PBE predicts that a Ge<sub>P</sub> center in BP (space group R-3m) (12.5% Ge-doped) has a cell length a of 3.250 Å, a c lattice constant of 15.88 Å, an average distance from the dopant site to its 4 nearest neighbors of 2.106 Å and a change in average atomic volume of 2.479 %.

LDA gives TiWN(11-20) surface (space group P3m1) (film thickness 4.5 Å) (remark: doubtful: it includes the strain energy of another functional's geometry) a surface formation energy of 3.2 J/m².

PET-OMat-S+D3(BJ) (machine-learned potential) predicts that AlInGaSe2S (space group Cm) has an enthalpy of formation of -0.6 eV/atom.

PBEsol gives N substituting for O (4-fold site) in LiMnVO4 (space group Cmcm) (4.17% N) (remark: not the ground state) a M<sub>tot</sub> per cell of 29 Bohr magnetons and a maximum atom-resolved spin moment of 3.789 Bohr magnetons.

PBEsol predicts that Zr<sub>3</sub>CN(0001) surface (space group R-3) (film thickness 10.5 Å) has a mean density of states in a window of roughly ±0.2 eV centred on E<sub>F</sub> of 0.729 states/eV per atom.

PBE+D3(BJ) predicts that an ultrathin sheet of NbSn<sub>2</sub>Se<sub>6</sub> (space group C2/m) (1 layer thick) has a vacuum work function of 5.4 eV.

In the lab, AsI3 (R-3) shows a volume of 40.19 Å³/atom (diffraction). PBE+D3(BJ) gives AsI<sub>3</sub> (space group R-3) (remark: doubtful) a V/N of 36 A^3/atom.

SevenNet-0 (machine-learned potential) gives a V<sub>Zr</sub> (q = 0) center in ZrN (space group P6<sub>3</sub>/mmc) (36-atom host supercell, Zr-rich regime) a formation energy of 3.8 eV.